First-principles data

| crystal | symmetry | case | measured | method | remark | result |
|---|---|---|---|---|---|---|
| Zn2SiO4-III | - | - | - | Boltzmann equation in r2SCAN | - | r2SCAN BTE coherent share of κ_lat at 300 K 1.93 %; κ_L anisotropy (max/min) at 300 K from the r²SCAN phonon BTE 1.43; lowest principal lattice thermal conductivity at 300 K from the phonon Boltzmann equation with r2SCAN force constants 8.90 W m-1 K-1; mean relative phonon linewidth at 300 K (BTE, r2SCAN) 1.25 %; orientationally averaged κ_lat at 300 K from r2SCAN 11.4 W m-1 K-1 |
| Fe3Co2NiSi2 | Amm2 | - | - | r2SCAN meta-GGA | - | heat of formation -0.2 eV/atom |
| Ga | #58 | - | Ga (Cmcm): volume 18.63 Å³/atom (220 K, diffraction) | a learned potential, on a structure that the potential relaxed and DFT didn't | - | volume after relaxation with a machine-learning interatomic potential instead of DFT 19.56 Å3/atom; MLIP formation energy (MLIP-relaxed structure, no DFT relaxation) 0.070 eV/atom; ΔE_MLIP vs. competing phases (MLIP-relaxed, not DFT-relaxed) 70 meV per atom |
| Bi3Fe2GaO9 | #9 | - | - | r2SCAN+U | - | shear modulus 41.8 GPa |
| BiGaTe2 | #166 | - | - | HSE06+D3 | - | heat of formation -0.2 eV/atom |
| Tl2Pb2O3 | #14 | - | - | r2SCAN meta-GGA | - | heat of formation -0.9 eV/atom |
| MgSc2S3 | #71 | - | - | r2SCAN+rVV10 | - | volume 18 Å3/atom |
| SmBi8 | #164 | (0001)-oriented surface | - | r2SCAN+rVV10 | perhaps lowered by a distortion | γ_surf 0.3 J/m2 |